Simulation summary

Crystal & Symmetry & Theory & Cell volume per atom [Å³ per atom] & measured \\
\hline
Na6AsPS8 & Pm & hybrid DFT (HSE06) & 26.6 & - \\
NaMnCl3 (sodium manganese trichloride) & R-3 & PET-OMat-S (machine-learned potential) & 24.0 & volume = 23.36 Å³/atom (diffraction) \\